AgInTe2 [I-42d]
functional: DD-r²SCANH
computed widest gap near the Fermi level: 1.049 eV
computed gap between filled and empty levels: 1.049 eV
experiment: band gap = 1.04 eV